With HSE06, we obtain for the (10-11) rhombohedral In₃Mg₂ surface [R-3m, rhombohedral] (11.5 Å film) a density of states within about 0.2 eV of the Fermi energy of 0.353 states/eV per atom.
With r2SCAN, we obtain for Sr4FeSbO8 [Cmmm] (remark: not the ground state) a largest on-site spin moment of 4.032 μB.
With r2SCAN, we obtain for Pb substituting for In (site 6 of 8) in rhombohedral In₄NP₃ [R3m, rhombohedral] (12.5% Pb) (remark: doubtful: the k-mesh, or the interpolation on it, may be too coarse) a mean distance between the dopant and the closest atom of 2.251 angstrom.
Calculations on the (010) orthorhombic GaInAg₂Sr surface [Imm2, orthorhombic] (8.9 Å film) with rMS-RPBEl (remark: doubtful) yield a density of states within about 0.2 eV of the Fermi energy of 0.378 states/eV per atom.
With vdW-DF-cx, we obtain for Pd13In3 [Amm2] a density of states within about 0.4 eV of the Fermi energy of 0.866 states/eV per atom.
Calculations on a (110) surface slab of AlPdZr₂ (about 11 Å thick) with HISS yield a density of states within about 0.2 eV of the Fermi energy of 0.444 states/eV per atom.
Calculations on the (100) tetragonal AlIn₂ScN₄ surface [I-4, tetragonal] (12.0 Å film) with r2SCAN+D3(BJ) yield a surface energy per unit area of 3.21 J/m².
Calculations on chalcopyrite AgInS2 [I-42d] with r2SCAN yield a cell volume per atom of 24.6 Å^3/atom. When AgInS2 (I-42d) is measured, the volume is 24.16 Å³/atom (diffraction).
With r2SCAN, we obtain for Te substituting for Cl (site 2 of 3) in Na4AgCl5 [C2/m] (1 in 15) a total spin moment m_s of the cell of 1.002 μB and a largest on-site spin moment of 0.454 μB.
With MS-PBEl, we obtain for the (11-20) trigonal Cu₂YLaSi₂ surface [P-3m1, trigonal] (8.3 Å film) (remark: doubtful: it includes the strain energy of another functional's geometry) a surface energy per unit area of 1.38 J/m².
With LDA, we obtain for a free-standing 2D crystal of monoclinic TaHf₂S₅Te [Cm, monoclinic] (2 layers) a density of states within about 0.2 eV of the Fermi energy of 0.359 states/eV per atom.
Calculations on I substituting for Te (site 3 of 4) in orthorhombic VMo₂WTe₈ [Pmm2, orthorhombic] (1 in 16) with BEEF-vdW yield a density of states within about 0.4 eV of the Fermi energy of 0.287 states/eV per atom, a degree of spin polarisation around E_F of -14.42 %, a total spin moment m_s of the cell of 0.805 μB and a largest on-site spin moment of 0.715 μB.